formula	space group	method	formation energy from the elements [eV per atom]	expt.
CoF2	Pbcn	r2SCAN+U	-2.35	CoF2 (P42/mnm): formation enthalpy = -672.7 kJ/mol (powder, 298.15 K, solid-state emf)
CuNiCoSnS4	P1	r2SCAN+rVV10	-0.43	-